[DFT (PBEsol)] Nb2AsP (Imm2, orthorhombic), +1.5% uniaxial strain parallel to [001]: E_strained − E_unstrained = 1.967 meV atom⁻¹, longitudinal stress in uniaxial tension (+) or compression (−) = 2.712 GPa
[DFT (PBEsol)] O3-sodium cobalt oxide: lowest optical phonon frequency at Γ (imaginary shown as negative) = 198.8 cm-1
[DFT (PBE)] MnO2 (manganese dioxide) (P42nm, tetragonal): volume = 9.4 A^3/atom [experiment: MnO2 (P42/mnm): volume 9.25 Å³/atom (diffraction)]
[revPBE+D3(BJ)] In2GaSb3 (C2221, orthorhombic) (remark: doubtful: it includes the strain energy of another functional's geometry): energy relative to the I-4m2 ordering = -6.854 meV atom⁻¹
[DFT (PBEsol)] MoCr2Si6 (C222): unit cell dimension a = 4.472 Å, b lattice parameter = 7.702 Å, unit-cell edge length c = 6.406 Å, ρ = 5.547 g/cm3, mean nearest-neighbor separation = 2.467 Å, minimum distance from Cr to its nearest neighbors = 2.446 Å
[r2SCAN meta-GGA] Ga3AlSb4 (Cm, monoclinic), Cm ordering, 46% unlike pairs (remark: doubtful: it includes the strain energy of another functional's geometry): energy relative to the Pm ordering = 0.155 meV atom⁻¹
[DFT-LDA] Cs2GeBrI5 (I4mm, tetragonal), in the unit cell of Cs2SnBrI5: lowest optical phonon frequency at Γ (imaginary shown as negative) = 12.22 cm-1
[DFT (PBEsol)] HfWO5 (Pmn21, orthorhombic), -0.5% uniaxial strain parallel to [100]: CBM effective mass = 0.67 m_e
[PBE0@PBE] zinc-blende ZnTe: theoretical lowest direct band-gap energy E_dir = 2.659 eV [experiment: band gap 2.25 eV (zinc blende)]
[PBE+U] La4AgNiO8 (Cmmm, orthorhombic): maximum local spin moment = 1.610 Bohr magnetons
[MACE-MPA-0 (machine-learned potential)] Au4GeSiSb4 (Amm2): lowest optical phonon frequency at Γ (imaginary shown as negative) = 18.71 cm-1
[DFT (PBE)] rutile lead dioxide, -1% uniaxial strain parallel to [001]: lowest optical phonon frequency at Γ (imaginary shown as negative) = 37.40 cm-1
[DFT (PBE)] NbW3C4 (Imm2), -3% biaxial strain in the (100) plane: unit cell dimension a = 3.015 Å, b lattice parameter = 11.09 Å, unit-cell edge length c = 4.968 Å, ρ = 13.85 g/cm3, mean nearest-neighbor separation = 2.163 Å, minimum distance from C to its nearest neighbors = 2.139 Å
[LDA (VWN)] rutile-type calcium bromide: theoretical lowest direct band-gap energy E_dir = 4.204 eV
[HSE06@PBE] RbLiSe2 (P63/mmc, hexagonal): theoretical lowest direct band-gap energy E_dir = 2.023 eV
[CHGNet 0.3.0 (machine-learned potential)] MgLa2TiO6 (P21/c, monoclinic), +0.8% uniaxial strain parallel to [100]: volume = 12.5 A^3/atom [experiment: unstrained MgLa2TiO6 (P21/c): volume 12.10 Å³/atom (diffraction)]